{"compound": "PtGe₄S₂Se₃", "space_group": "R3m", "method": "DFT (PBEsol)", "remark": "without LO-TO splitting", "highest optical phonon frequency at Γ [cm⁻¹]": 239}
{"compound": "InBNP", "space_group": "P3m1", "system": "external pressure of 2.5 GPa", "method": "DFT (PBEsol)", "remark": "without LO-TO splitting", "highest optical phonon frequency at Γ [cm⁻¹]": 939}
{"compound": "ordered Rb₀.₈Li₀.₂I", "space_group": "R3̄m", "method": "r2SCAN meta-GGA", "remark": "without LO-TO splitting", "highest optical phonon frequency at Γ [cm⁻¹]": 206}
{"compound": "CsPbGaCl6", "space_group": "P312", "method": "DFT (PBEsol)", "remark": "without LO-TO splitting", "highest optical phonon frequency at Γ [cm⁻¹]": 267}
{"compound": "Cd₂Ge₂AsP₃", "space_group": "C2", "system": "uniaxial [100] strain of +2%, laterally clamped", "method": "r2SCAN meta-GGA", "remark": "without LO-TO splitting", "highest optical phonon frequency at Γ [cm⁻¹]": 359}
{"compound": "InBPAs", "space_group": "P3m1", "method": "PET-OMAD-S (machine-learned potential)", "remark": "without LO-TO splitting", "highest optical phonon frequency at Γ [cm⁻¹]": 694}
{"compound": "InGa₂N₂As", "space_group": "P3m1", "system": "external pressure of 5 GPa", "method": "PET-OMat-S (machine-learned potential)", "remark": "without LO-TO splitting", "highest optical phonon frequency at Γ [cm⁻¹]": 630}
{"compound": "NaLi₃Be₂S₄", "space_group": "Cm", "system": "external pressure of 2 GPa", "method": "HSE06 hybrid DFT", "remark": "without LO-TO splitting", "highest optical phonon frequency at Γ [cm⁻¹]": 626}
{"compound": "BaPbZnO₂Br₂", "space_group": "Cm", "method": "r2SCAN meta-GGA", "remark": "without LO-TO splitting", "highest optical phonon frequency at Γ [cm⁻¹]": 632}
{"compound": "TaNb₂Mo₃", "space_group": "P4/mmm", "method": "PET-MAD-S 1.6 (machine-learned potential)", "remark": "without LO-TO splitting", "highest optical phonon frequency at Γ [cm⁻¹]": 222}
{"compound": "ordered Sn₀.₁Ge₀.₃Si₀.₆", "space_group": "I4̄m2", "system": "uniaxial [110] strain of -3%, laterally clamped", "method": "DFT (PBEsol)", "remark": "without LO-TO splitting", "highest optical phonon frequency at Γ [cm⁻¹]": 484}
{"compound": "NaBaBO3", "space_group": "C2/m", "method": "r2SCAN meta-GGA", "remark": "without LO-TO splitting", "highest optical phonon frequency at Γ [cm⁻¹]": 1230}
{"compound": "BaGa₂", "space_group": "I4₁/amd", "method": "DFT (PBEsol)", "remark": "without LO-TO splitting", "highest optical phonon frequency at Γ [cm⁻¹]": 176}
{"compound": "Ti₅Ge", "space_group": "Cmmm", "system": "at the lattice parameters of Ti₅Sn", "method": "r2SCAN meta-GGA", "remark": "without LO-TO splitting", "highest optical phonon frequency at Γ [cm⁻¹]": 261}
{"compound": "BeAg₂TiS₄", "space_group": "I4̄2m", "method": "r²SCAN+D3(BJ)", "remark": "without LO-TO splitting", "highest optical phonon frequency at Γ [cm⁻¹]": 487}
{"compound": "MAX-phase Mo₂GaC", "system": "+1% biaxial strain parallel to (0001)", "method": "MACE-MPA-0 (machine-learned potential)", "remark": "without LO-TO splitting", "highest optical phonon frequency at Γ [cm⁻¹]": 380}
{"compound": "TaPd₅", "space_group": "Cmmm", "system": "+2.4% (010) biaxial strain, out-of-plane dimension fixed", "method": "DFT (PBEsol)", "remark": "without LO-TO splitting", "highest optical phonon frequency at Γ [cm⁻¹]": 198}
{"compound": "Sr4SeTe3", "space_group": "Cmmm", "method": "PET-OMat-S (machine-learned potential)", "remark": "without LO-TO splitting", "highest optical phonon frequency at Γ [cm⁻¹]": 153}
{"compound": "Ag₂HgGeTe₄", "space_group": "I4̄2m", "system": "+0.5% biaxial strain parallel to (100)", "method": "PET-OMat-S+D3(BJ) (machine-learned potential)", "remark": "without LO-TO splitting", "highest optical phonon frequency at Γ [cm⁻¹]": 215}
{"compound": "SiC", "space_group": "I212121", "system": "at 5 GPa", "method": "r2SCAN meta-GGA", "remark": "without LO-TO splitting", "highest optical phonon frequency at Γ [cm⁻¹]": 862, "measured": "SiC (3-layer polytype, F-43m) at ambient pressure: highest zone-centre phonon 795 cm⁻¹ (Raman)"}
{"compound": "Ga₂GeTe₄", "space_group": "C2/m", "method": "DFT (PBEsol)", "remark": "without LO-TO splitting", "highest optical phonon frequency at Γ [cm⁻¹]": 211}
{"compound": "CaYSn2", "space_group": "Amm2", "method": "PET-OMAD-S (machine-learned potential)", "remark": "without LO-TO splitting", "highest optical phonon frequency at Γ [cm⁻¹]": 195}
{"compound": "Zr₃SeS₅", "space_group": "R3", "system": "+1% biaxial strain parallel to (0001)", "method": "r²SCAN+D3(BJ)", "remark": "without LO-TO splitting", "highest optical phonon frequency at Γ [cm⁻¹]": 316}
{"compound": "Sr5CaMg2Ag4", "space_group": "I4/mmm", "system": "on the lattice of BaSr5Mg2Ag4", "method": "DFT (PBEsol)", "remark": "without LO-TO splitting", "highest optical phonon frequency at Γ [cm⁻¹]": 159}